Computed values

* Pd4S [P-421c]: linear response in r²SCAN λ 0.36
* B2 In1 Ti2 [P-6m2]: linear response in r²SCAN λ 0.16
* Cu3 Li4 [P6/mmm], spin-orbit: if heavy: linear response in r²SCAN λ 0.37
* Cl2 S4 Sc5 [P-3m1]: linear response in PBEsol λ 0.70
* Pd3BH [R3c]: linear response in r²SCAN λ 0.44
* B4 Co1 Sc1 [Cmmm], spin-orbit: if heavy: linear response in r²SCAN λ 0.30
* Ba3 Bi4 O12 [Im-3]: linear response in PBEsol λ 0.47
* Cu7 Ni1 [Fm-3m]: linear response in r²SCAN λ 0.09
* Ge1 N2 Ti3 [P6_3/mmc]: linear response in r²SCAN λ 0.53
* NiBe3Al2 [P63/mmc]: linear response in r²SCAN λ 0.25
* Mg1 O1 Y3 [Pm-3m]: linear response in r²SCAN λ 0.23
* Sc3Ti5N8 [R-3m]: linear response in r²SCAN λ 0.54
* Be7 Pd4 Si1 [P-3m1], spin-orbit: if heavy: linear response in r²SCAN λ 0.50
* Y2Co3Al9 [Cmcm]: linear response in PBEsol λ 0.29
* GaAl3 [Pm-3m], spin-orbit: if heavy: linear response in r²SCAN λ 0.53
* Bi2 Tl1 [P6/mmm]: linear response in PBEsol λ 1.15; vs experiment: electron–phonon coupling constant = 1.63 (tunnelling, quoted from Dynes)
* Mo1 Nb6 Pb1 Zr2 [P4/mmm]: linear response in r²SCAN λ 0.98
* scandium monosulfide [P6_3/mmc]: linear response in r²SCAN λ 0.47; vs experiment: ScS (rocksalt, Fm-3m): electron–phonon coupling constant = 0.61 (ceramic, by McMillan's formula, specific heat with McMillan formula)
* Nb6 Sb1 Si1 [F4_132]: linear response in r²SCAN λ 0.82
* N1 Nb12 Zr2 [P4mm], spin-orbit: if heavy: linear response in r²SCAN λ 1.37
* V2 Zn1 [Fmmm], spin-orbit: if heavy: linear response in r²SCAN λ 0.51
* Tc2 Ti1 V1 [Fm-3m]: linear response in PBEsol λ 0.41
* CoNi4Zn2Si8 [C2/m]: linear response in PBEsol λ 0.42
* NaCl-type holmium monosulfide: linear response in r²SCAN λ 0.73